Within DFT (r2SCAN), ScBa2NbO6 (space group Amm2) (at the lattice parameters of ScPb2NbO6) is found to have a calculated smallest direct gap of 2.152 eV.
Pd3Fe (space group I4/mmm) was studied in vdW-DF (remark: doubtful: it includes the strain energy of another functional's geometry), where its formation energy equals -0.10 eV/atom. In experiments on Pd3Fe (Pm-3m), the formation enthalpy is -63.99 kJ/mol (high-temperature direct synthesis calorimetry).